rock-salt SrS, at 2 gigapascals by DFT (r2SCAN) -> computed smallest direct gap 3.315 eV [expt.: SrS (NaCl type, Fm-3m) at ambient pressure: smallest direct gap = 4.83 eV (single crystal, 2 K, direct gap at X point)]
rock-salt MgS, [110]–[001] shear strain: +4.5% by DFT (PBEsol) -> computed smallest direct gap 3.450 eV
LiBaF₃ in Pm-3m by SCAN -> computed smallest direct gap 7.347 eV [expt.: band gap = 9.8 eV]
LiC in Immm, +0.8% biaxial strain in the (001) plane by WC -> computed smallest direct gap 3.196 eV
Mg2Si in Fm-3m by GW (G0W0 from PBE) -> computed smallest direct gap 2.459 eV [expt.: smallest direct gap = 2.27 eV (antifluorite, E0 transition at k = 0, tentative assignment, electroreflectance)]
CdMgS₂ in P3m1 by DFT-LDA -> computed smallest direct gap 1.867 eV
2H-SiGe by GW (G0W0 from PBE) -> computed smallest direct gap 0.918 eV
tetragonal GeO₂, +1% (001) biaxial strain by PBE+D3(BJ) -> computed smallest direct gap 1.033 eV [expt.: unstrained GeO2 (rutile, P42/mnm): optical gap = 5.35 eV (direct-allowed transition)]
In2GaN3 in P-3m1, on the lattice of In2AlN3 by hybrid DFT (HSE06) -> computed smallest direct gap 2.083 eV
zinc-blende CdSe by HSE06@PBE -> computed smallest direct gap 1.373 eV [expt.: band gap = 1.67 eV (zincblende)]
diamond (C), at 8 gigapascals by GW (G0W0 from LDA) -> computed smallest direct gap 7.425 eV [expt.: C (Fd-3m): smallest direct gap = 7.06 eV (extrapolated to 0 K, by spectroscopic ellipsometry, on type IIa diamond, or 7.14 eV by another analysis of the spectra)]
3C-SiC in F-43m, +1% uniaxial strain along [110] by GW (G0W0 from PBE) -> computed smallest direct gap 5.533 eV [expt.: unstrained SiC (3C, F-43m): smallest direct gap = 6.0 eV (298 K)]
LuVSe₄ in I4₁/amd by mBJ -> computed smallest direct gap 0.775 eV
LiNO₃ in R-3c, +1.6% (0001) biaxial strain by HSE06@PBE -> computed smallest direct gap 5.596 eV
wurtzite BP in P6₃mc, +2% biaxial strain parallel to (0001), zero out-of-plane strain by hybrid DFT (HSE06) -> computed smallest direct gap 3.546 eV [expt.: BP (F-43m): smallest direct gap = 4.25 eV (film, photo- and electroreflectance)]
PbTiO₃ in P4mm by DFT (PBEsol) -> computed smallest direct gap 2.220 eV
anatase-type ZrO₂ by DFT-LDA -> computed smallest direct gap 4.138 eV [expt.: ZrO2 (monoclinic, P21/c): smallest direct gap = 5.3 eV (electron energy loss spectroscopy)]
HfPdSi in F-43m by HSE03 -> computed smallest direct gap 1.852 eV
zinc-blende AlSb by hybrid DFT (HSE06) -> computed smallest direct gap 2.361 eV [expt.: smallest direct gap = 2.3 eV (zincblende, 0 K, at zone centre)]
Al₃P₂Sb in I-4m2, -0.8% (001) biaxial strain by HSE06@PBE -> computed smallest direct gap 1.839 eV
half-Heusler YNiSb, +3% strain along the [001] axis, no transverse cell relaxation by HSEsol -> computed smallest direct gap 1.491 eV
wurtzite AlN in P6₃mc by LDA (VWN) -> computed smallest direct gap 4.192 eV [expt.: band gap = 6.2 eV (2H, direct)]
BN in P-6m2 by rev-vdW-DF2 -> computed smallest direct gap 4.402 eV [expt.: BN (hexagonal (layered), P63/mmc): smallest direct gap = 6.42 eV (film, 300 K, photocurrent excitation spectroscopy)]
InAlP₂ in P3m1, in the unit cell of GaAlP₂ by DFT (PBEsol) -> computed smallest direct gap 1.913 eV [expt.: In0.5Al0.5P (zincblende random alloy, F-43m): smallest direct gap = 2.6 eV (film, low-temperature optical absorption)]
2H-SnS2 in P-3m1, -1.5% biaxial strain in the (0001) plane, other dimensions held by GW (G0W0 from LDA) -> computed smallest direct gap 2.657 eV [expt.: unstrained SnS2 (CdI2 type, P-3m1): smallest direct gap = 2.88 eV (single crystal, forbidden direct transitions, optical absorption)]
TlBiS₂ in R-3m by DFT (PBEsol) -> computed smallest direct gap 0.166 eV [expt.: band gap = 0.4 eV]
zinc-blende BeS in F-43m by DFT (PBE) -> computed smallest direct gap 5.617 eV
GeSi₃ in P3m1, -3% biaxial strain parallel to (0001), zero out-of-plane strain by GW (G0W0 from PBE) -> computed smallest direct gap 1.732 eV
Zn₂SSe in P-4m2 by DFT (PBE) -> computed smallest direct gap 1.692 eV
CuScO₂ in R-3m, in the unit cell of CuInO₂ by DFT (PBEsol) -> computed smallest direct gap 2.229 eV [expt.: unstrained CuScO2 (3-layer polytype, R-3m): optical gap = 3.88 eV (powder, UV-vis absorption spectra)]
AlBN2 in R3m by HSE03 -> computed smallest direct gap 5.049 eV
cubic BAs, +3% (001) biaxial strain by WC -> computed smallest direct gap 2.754 eV [expt.: unstrained BAs (F-43m): smallest direct gap = 4.12 eV (298 K, ellipsometry)]